Computed values

compound; space group; case; theory; remark; result; measured
sodium chromium disulfide (112̄0); P3̄m1; d_slab = 5.3 Å; DFT-PBEsol; -; "nearest-neighbor distance averaged over all atoms 2.357 Å; z_max − z_min of the slab's atomic positions 3.970 Å; smallest interatomic separation 2.209 Å"; -
BiSbSeTe2; -; sheet; DFT-PBE; doubtful; E_vac − E_CBM 4.84 eV; -
Cd₃ZnO₄ (010); C2/m; d_slab = 4.9 Å; DFT-PBEsol; -; E_vac − E_CBM 4.96 eV; -
pyrite-type CdS₂; -; antimony atom occupying a sulfur lattice site (Sb_S), site fraction 1/16; DFT (LDA); doubtful; "net μ_spin per cell 0.245 μB; max. atomic spin moment ms 0.079 μB"; -
Ir₄ZnAlB₄; C2/m; neutral vacancy on the iridium sublattice (V_Ir) (site 1 of 2), supercell of 30 atoms; DFT-PBEsol; -; "mean outward displacement of first-shell atoms from the defect site -0.226 Å; max. displacement of host atoms 0.473 Å"; -
TiO2; -; (110) film, about 10 Å thick, with Se for the outermost O; DFT-PBE; doubtful; "density of states N(E) averaged over approximately EF ± 0.2 eV 0.269 states/eV per atom; spin polarization near EF 33.08 %"; -
CsMn₂P₂ (101); I4/mmm; d_slab = 7.4 Å; DFT (LDA); -; workfunction 3.64 eV; -
Hf₂CrCN₂; I4mm; -; PET-OMat-S (machine-learned potential); -; mean atomic volume 11.3 Å^3/atom; -
Ti₂Sn₂MoSe₁₀; C2; -; r2SCAN+rVV10; -; formation enthalpy -0.74 eV per atom; -
La₂Zn₆SnGe₂; Amm2; -; PET-OMat-S (machine-learned potential); -; formation enthalpy -0.42 eV per atom; -
La₂ScInO₆ (010); P2₁/c; d_slab = 8.6 Å; DFT-PBE; -; γ_surf 1.05 J m-2; -
NiMoP2; P63/mmc; -; DFT-PBE; -; mean atomic volume 13.6 Å^3/atom; -
tetragonal stannous oxide; -; two-dimensional crystal, 1-layer-thick film; r2SCAN+rVV10; -; energy of cleavage 0.50 J m-2; -
monoclinic gallium(II) telluride; C2/m; two-dimensional crystal, 1-layer-thick film; r2SCAN+D3(BJ); -; energy of cleavage 0.26 J m-2; -
wurtzite boron phosphide; -; -; DFT-PBEsol; doubtful: it includes the strain energy of another functional's geometry; formation enthalpy -0.43 eV per atom; BP (F-43m): formation enthalpy -115 kJ/mol (give or take 0.024, from β-rhombohedral boron and white phosphorus, at 298 K, by fluorine combustion calorimetry)
Y3Sc4InN8; Pm; neutral Y vacancy (site 3 of 3), 32-atom cell, from the pure elements; DFT (r2SCAN); doubtful: it includes the strain energy of another functional's geometry; E_f 9.57 eV; -